Sb$_{2}$MnFeO$_{6}$ (R3, rhombohedral) was studied in PBE (remark: not the ground state), where its computed band gap equals 0.00 eV.

2H-tungsten telluride was studied in optB88-vdW, where its computed band gap equals 0.84 eV. In the lab, WTe2 (6-layer polytype, Pmn21) shows a band gap of 0.03 eV (film, doped, 2 layers, 10 K, ARPES).

Within rSCAN, Pb$_{2}$SnZrO$_{6}$ (P4/mmm, tetragonal) is found to have a computed band gap of 2.90 eV.

Within HSE06, a free-standing 2D crystal of ZrTiSn$_{2}$S$_{8}$ (-3% equibiaxial in-plane strain) is found to have a computed band gap of 0.78 eV.

A free-standing 2D crystal of germanium monoselenide (uniaxial strain ε$_{xx}$ = +2.25%, x ∥ shortest lattice vector) was studied in r²SCAN, where its computed band gap equals 1.04 eV.

SnSiO$_{4}$ (Cmmm, orthorhombic) ((001) biaxial strain, ε = +1%) was studied in PBEsol, where its computed band gap equals 1.92 eV.

Ti$_{4}$MoN$_{5}$ (P-6m2, hexagonal) (with the lattice vectors of W$_{4}$MoN$_{5}$) was studied in r²SCAN, where its computed band gap equals 0.00 eV.

Within r²SCAN, Ba2SrIrO6 (Fm-3m) (-3% uniaxial strain along [001], other dimensions held) (remark: not the ground state) is found to have a computed band gap of 0.25 eV.

Within revPBE, Pb$_{2}$HfZrO$_{6}$ (R3m, rhombohedral) (P = 6 GPa) is found to have a computed band gap of 3.00 eV.

molybdenum sulfide selenide (P-3m1, trigonal) was studied in r²SCAN+D3(BJ), where its computed band gap equals 0.66 eV. In the lab, MoSeS (Janus 1H monolayer, P3m1) shows an optical gap of 1.75 eV (monolayer, 77 K, photoluminescence).

Within r²SCAN, Ta$_{2}$WNbSe$_{8}$ (P3m1, trigonal) is found to have a computed band gap of 0.00 eV.

HfZr2TiN4 (Imm2) was studied in vdW-DF2, where its computed band gap equals 0.00 eV.

Within HSE06, matlockite-type BaFBr (P4/nmm) (-2.4% uniaxial strain along [110]) is found to have a computed band gap of 5.95 eV. Measurements on unstrained BaFBr (P4/nmm) find a band gap of 8.3 eV (excitation spectrum threshold).

Within HSE06, TaVO5 (Pnma) is found to have a computed band gap of 3.49 eV.

CaPd$_{2}$As$_{2}$ (I4/mmm, tetragonal) ((001) biaxial strain, ε = -1.5%) was studied in PBEsol, where its computed band gap equals 0.00 eV. In experiments on unstrained CaPd2As2 (I4/mmm), the band gap is 0 eV (a metal, no gap).

Within LDA, ZrSnS$_{3}$Te (P3m1, trigonal) ((0001) biaxial strain, ε = -1%) is found to have a computed band gap of 0.00 eV.

Within HSE06@PBE, InGaAlP$_{3}$ (P3m1, trigonal) (sheared by +4.5% between the [0001] and [11-20] axes) is found to have a computed band gap of 1.70 eV.

BaCa$_{2}$Sn$_{3}$O$_{9}$ (P4/mmm, tetragonal) was studied in vdW-DF-cx, where its computed band gap equals 1.08 eV.

Within HSE06, BiNbSe$_{4}$ (Cmmm, orthorhombic) is found to have a computed band gap of 0.00 eV.

Within LDA, HfV$_{2}$TiSi$_{8}$ (Cm, monoclinic) is found to have a computed band gap of 0.00 eV.

Within PBE+SOC, Ta$_{4}$GeC$_{3}$ (P-43m, cubic) (+1.5% [001] uniaxial strain, lateral dimensions fixed) is found to have a computed band gap of 0.00 eV.

RuMo$_{3}$Si$_{8}$ (Cmmm, orthorhombic) (uniaxially strained by +1% along [010]) was studied in r²SCAN, where its computed band gap equals 0.00 eV.

Within revPBE, ScAlB$_{2}$N$_{4}$ (P3m1, trigonal) (with the lattice vectors of GaAlB$_{2}$N$_{4}$) is found to have a computed band gap of 1.99 eV.

Ta$_{3}$Co$_{3}$GeSi$_{2}$ (P-6, hexagonal) was studied in PBE, where its computed band gap equals 0.00 eV.

Within HSE06@PBE, In2Al3As5 (C2) (+2% biaxial strain in the (001) plane) is found to have a computed band gap of 1.18 eV.

Within WC, InB$_{3}$N$_{4}$ (P-43m, cubic) is found to have a computed band gap of 3.39 eV.

Within optB88-vdW, WMoTe$_{4}$ (P-6m2, hexagonal) (P = 4.5 GPa) is found to have a computed band gap of 0.57 eV.

Pb2HfTiO6 (R3m) was studied in rSCAN, where its computed band gap equals 2.88 eV.

Within HSE06@PBE, Hf$_{3}$ZrO$_{8}$ (Amm2, orthorhombic) is found to have a computed band gap of 6.38 eV.

SnGe$_{3}$ (P-4m2, tetragonal) (+2% biaxial strain in (100), no Poisson relaxation) was studied in optB88-vdW, where its computed band gap equals 0.00 eV.

Within LDA, Ti$_{3}$NiSi$_{4}$ (Pmm2, orthorhombic) (P = 16 GPa) is found to have a computed band gap of 0.00 eV.

Within HSE06@PBE, Pb$_{8}$S$_{2}$Se$_{3}$Te$_{3}$ (Pmm2, orthorhombic) is found to have a computed band gap of 0.79 eV.